First-principles data

monoclinic AlBiCl₆ (space group P2₁/c) / r²SCAN+rVV10 / cell volume per atom: 28.4 Å3/atom [observed: volume = 29.79 Å³/atom (diffraction)]
orthorhombic Ru₂Ba₃LiO₉(110) surface (space group Cmcm), terminated by Li₁.₅Ba (out of Li₂Ba₂), with O beneath, from the bulk band edges / DFT-r2SCAN / EA: 3.53 eV